Calculated properties

| Compound | Symmetry | Case | Functional | Remark | Highest phonon wavenumber at q = 0 (without LO–TO splitting) [cm⁻¹] | experiment |
|---|---|---|---|---|---|---|
| LiMgHgP | F-43m, No. 216 | - | PET-OMat-S (machine-learned potential) | without LO-TO splitting | 237 | - |
| Sr2MnO3 | Immm, No. 71 | - | GGA-PBEsol | without LO-TO splitting | 545 | - |
| Al4TeSeS2 | R3m, No. 160 | pressure: 2 GPa | r2SCAN+D3(BJ) | without LO-TO splitting | 483 | - |
| β-Ga2Se3 | Cc | +0.8% biaxial strain in the (001) plane | r2SCAN meta-GGA | without LO-TO splitting | 282 | - |
| manganese diselenide (MnSe2) | P63/mmc, No. 194 | using the VSe2 cell parameters | BEEF-vdW | without LO-TO splitting | 274 | - |
| La2PtZnN | P4/mmm, No. 123 | - | PET-OMat-S (machine-learned potential) | without LO-TO splitting | 567 | - |
| Y2ScGaN4 | R3m, No. 160 | - | PET-OMAD-S (machine-learned potential) | without LO-TO splitting | 625 | - |
| Al6GaP4As3 | R3m, No. 160 | - | r2SCAN meta-GGA | without LO-TO splitting | 472 | - |
| CZTSe (Cu2ZnSnSe4) | I-42m, No. 121 | (110) in-plane biaxial strain of +2%, no out-of-plane cell relaxation | GGA-PBEsol | without LO-TO splitting | 211 | unstrained Cu2ZnSnSe4 (I-4): highest zone-centre phonon 236 cm⁻¹ (powder, Raman) |
| TiNi2 | Cmcm, No. 63 | [010] axis strained uniaxially by +1% | SevenNet-0 (machine-learned potential) | without LO-TO splitting | 276 | - |
| Cd2Zn5Te7 | R3m, No. 160 | - | MACE-MPA-0 (machine-learned potential) | without LO-TO splitting | 178 | - |
| HfMoSn | I4/mmm, No. 139 | using the HfNbSn cell parameters | PET-MAD-S 1.6 (machine-learned potential) | without LO-TO splitting | 191 | - |
| YInOSe2 | P4/nmm, No. 129 | - | r2SCAN meta-GGA | without LO-TO splitting | 490 | - |
| Li2O | Fm-3m | +1.5% uniaxial strain along [001] | BEEF-vdW | without LO-TO splitting | 605 | unstrained Li2O (antifluorite, Fm-3m): highest zone-centre phonon 520 cm⁻¹ (powder, Raman spectroscopy) |
| ytterbium oxychloride (YbOCl) | R-3m, No. 166 | pressure: 6 GPa | r2SCAN+D3(BJ) | doubtful: two programs disagree under rVV10; without LO-TO splitting | 486 | - |
| MgMoCl6 | R-3, No. 148 | - | GGA-PBEsol | without LO-TO splitting | 345 | - |
| BiAlF6 | R-3, No. 148 | pressure: 12 GPa | PET-MAD-S 1.6 (machine-learned potential) | without LO-TO splitting | 641 | - |
| Ag4O3 | I41/amd, No. 141 | - | r2SCAN meta-GGA | without LO-TO splitting | 527 | - |
| Hg3SSe2 | P3m1 | - | MACE-MPA-0 (machine-learned potential) | without LO-TO splitting | 242 | - |
| Ga5AlN2P4 | P3m1 | +1.6% biaxial strain in the (11-20) plane | GGA-PBEsol | without LO-TO splitting | 602 | - |
| NiZrO3 | R-3, No. 148 | (10-10) in-plane biaxial strain of +1.5%, no out-of-plane cell relaxation | HSE06 hybrid DFT | without LO-TO splitting | 653 | - |
| InGa5P6 | R3 | - | PET-MAD-S 1.6 (machine-learned potential) | without LO-TO splitting | 377 | - |
| Rb2Ba2BiSb | P-4m2, No. 115 | - | PBE0 | without LO-TO splitting | 110 | - |
| YRhIn2 | Cmcm, No. 63 | -0.8% biaxial strain parallel to (100) | GGA-PBEsol | without LO-TO splitting | 185 | - |